Simulation summary

crystal, space group, case, functional, calculated energy band gap [eV], measured
ZrSi3O8, P3, +1.6% uniaxial strain along [0001], RPBE, 5.12, -
monoclinic Ni3Sn2Bi2 intermetallic, "Cm, #8", uniaxially strained by +3% along [100], PBEsol, 0.00, -
trigonal hafnium tantalum oxide HfTa2O6, "P-3m1, #164", -, HSE06, 0.00, -
trigonal Al4Ga2PAs5, "P3m1, #156", applied [0001]–[1-100] shear of +3.6%, PBEsol, 0.97, -
monoclinic WSSe, "Cm, #8", -, HSE06@PBE, 1.34, "WSSe (P3m1): optical gap 1.84 eV (film, 1 layer, photoluminescence band centre)"
cubic lanthanum ruthenium phosphide LaRu4P12, "Im-3, #204", uniaxially strained by -1% along [001], r2SCAN+D3(BJ)-ATM, 0.00, "unstrained LaRu4P12 (Im-3): band gap 0 eV (a metal, no gap)"
orthorhombic ordered Ga0.8Al0.2As0.8Sb0.2, "Imm2, #44", uniaxially strained by -1.2% along [001], PBE0, 1.39, -
trigonal ordered Ga0.625Al0.375Se, "P3m1, #156", "biaxial ε_∥ = -2%, (0001) plane", HSE06@PBE, 1.89, -